Compound	Symmetry	Case	Method	Atomic volume [Å³ per atom]	lab value
Ti3Zr3Ge2As	P-62m, #189	-	r2SCAN	17.9	-
Zn2Au8ScHf	P-1, #2	pressurized to 1.5 GPa	r2SCAN	17.3	-
RbIF6	R-3, #148	-	PBEsol	17.7	-
CoRuTa	P63/mmc, #194	ε_[0001] = +1.5%, uniaxial	MACE-MPA-0 (machine-learned potential)	14.2	-
AlGa2InSb2As2	Cm, #8	ε_[001] = -2%, uniaxial	HSE06	27.0	-
Mo4WNb	Cmmm, #65	-	HISS	15.7	-
Ga2In2SSe3	Pm, #6	(001) plane strained biaxially by -1%	PET-OMat-S+D3(BJ) (machine-learned potential)	25.7	-
In2ZnGeN4	Pm, #6	-	PET-MAD-S 1.6 (machine-learned potential)	13.6	-
orthorhombic potassium metaniobate	-	(010) plane strained biaxially by -0.8%	optB88-vdW	13.1	unstrained KNbO3 (Amm2): volume 12.94 Å³/atom (diffraction)
ordered MgSe0.5Te0.5	P3m1, #156	-	r2SCAN	29.8	-
Hg2MgTe3	Imm2, #44	pressurized to 4 GPa	r2SCAN	32.1	-
IrCoGe2Si2	R-3m, #166	-	HSE06	14.7	-
AgAu2PS4	I-42m	-	r2SCAN	21.2	-
Pt2Ta	Immm, #71	pressurized to 3 GPa	PBEsol	15.4	Pt2Ta (Cmcm) at ambient pressure: volume 15.90 Å³/atom (diffraction)
θ-tantalum(III) nitride	-	-	PBEsol	10.6	volume 10.78 Å³/atom (diffraction)
face-centered cubic zinc metal	-	-	r2SCAN+SOC	14.3	Zn (P63/mmc): volume 15.21 Å³/atom (diffraction)